Simulation summary

BPN₂F₂ [P2₁, No. 4] | DFT-r2SCAN | atomic volume 11.3 Å3/atom
calcium yttrium nickel silicide (CaY₂Ni₂Si₄) [Cmcm, No. 63] | DFT-r2SCAN | atomic volume 18.7 Å3/atom
TiCu₂I₂Cl₃ [Cmcm, No. 63] | r²SCAN+rVV10 | atomic volume 25.5 Å3/atom
SrLaNiO4 [Cmcm] | DFT-r2SCAN | atomic volume 12.9 Å3/atom
calcium thiosilicate [Pnma, No. 62] | r²SCANh | atomic volume 24.7 Å3/atom
potassium radium tin arsenide (K₄Ra₂SnAs₄) [P6₁, No. 169] | r²SCAN+rVV10 | atomic volume 35.7 Å3/atom
cesium zinc gallium telluride (CsZnGaTe₃) [C222₁, No. 20] | DFT-r2SCAN | atomic volume 37.5 Å3/atom
nickel(II) pyrophosphate [P-31m, No. 162] | DFT-r2SCAN | atomic volume 11.7 Å3/atom [measured: Ni2P2O7 (P21/c): volume 10.68 Å³/atom (diffraction)]